Computed values

r²SCAN run on Al7Ti3 (C2/m), -3.6% biaxial strain in the (001) plane finished: average DOS within approximately ±0.2 eV of the Fermi level = 0.434 states/eV per atom, energy relative to the unstrained structure = 35.66 meV atom⁻¹, half-trace of the in-plane stress tensor (compression negative) = -10.42 GPa
LDA run on TiIr (P4/mmm) finished: average DOS within approximately ±0.2 eV of the Fermi level = 1.019 states/eV per atom, mean Fermi velocity ⟨vF⟩ = 4.195 10⁵ m/s
LDA run on L10 NiPt (P4/mmm), +1.2% biaxial strain in the (100) plane finished: average DOS within approximately ±0.2 eV of the Fermi level = 1.933 states/eV per atom, mean Fermi velocity ⟨vF⟩ = 2.816 10⁵ m/s, maximum local spin moment = 0.000 μ_B, degree of spin polarisation around EF = -30.77 % [expt.: unstrained Ni0.5Pt0.5 (alloy, Fm-3m): ordered moment 0.28 μB (for Ni, magnetic diffuse neutron scattering)]
HSE06+D3(BJ) run on S2Se4Sn2Ta (C2/m), +0.75% shear strain between [010] and [100] finished: average DOS within approximately ±0.2 eV of the Fermi level = 0.106 states/eV per atom
v2-sregTM run on In2AsSb (P4/nmm), started as P4/nmm (remark: doubtful) finished: average DOS within approximately ±0.2 eV of the Fermi level = 0.335 states/eV per atom
mBEEF run on Co5Cr (P4/mmm) finished: average DOS within approximately ±0.2 eV of the Fermi level = 0.665 states/eV per atom, degree of spin polarisation around EF = -24.51 %, maximum local spin moment = 1.814 μ_B
OFR2 run on AgCu2Ga (P4/mmm), on the lattice of AuCu2Ag finished: average DOS within approximately ±0.2 eV of the Fermi level = 0.304 states/eV per atom, mean Fermi velocity ⟨vF⟩ = 10.40 10⁵ m/s
WC run on Al3MnNiPtZr3 (P-6) (remark: doubtful) finished: average DOS within approximately ±0.2 eV of the Fermi level = 0.672 states/eV per atom
r²SCAN run on AgInSeTe (R3m) finished: average DOS within approximately ±0.2 eV of the Fermi level = 0.244 states/eV per atom
LDA (VWN) run on Al3Cu2Ru (P-3m1) finished: average DOS within approximately ±0.2 eV of the Fermi level = 0.309 states/eV per atom
r²SCAN run on Pd3Si4 (C2/m), +1% biaxial strain in the (001) plane finished: average DOS within approximately ±0.2 eV of the Fermi level = 0.324 states/eV per atom, half-trace of the in-plane stress tensor (compression negative) = 1.577 GPa
HSE run on V3Fe (Pm-3n) finished: average DOS within approximately ±0.2 eV of the Fermi level = 0.552 states/eV per atom, polycrystalline shear modulus in the Voigt-Reuss-Hill approximation = 79.63 GPa, polycrystalline Young's modulus (Hill) = 216.0 GPa, second-order elastic constant C11 = 453.9 GPa, second-order elastic constant C12 = 149.3 GPa, second-order elastic constant C44 = 49.98 GPa
LDA run on BaPb2Zn (I4/mmm), +1.5% uniaxial strain along [110] finished: average DOS within approximately ±0.2 eV of the Fermi level = 0.509 states/eV per atom
GGA-PBEsol run on GeLiZr (I4/mmm) finished: average DOS within approximately ±0.2 eV of the Fermi level = 0.391 states/eV per atom
HSE run on Ag5Au2 (C2/m) finished: average DOS within approximately ±0.2 eV of the Fermi level = 0.231 states/eV per atom
r2SCAN-L run on Ni7Ge (P-6m2) finished: average DOS within approximately ±0.2 eV of the Fermi level = 1.449 states/eV per atom, degree of spin polarisation around EF = -65.19 %, maximum local spin moment = 0.602 μ_B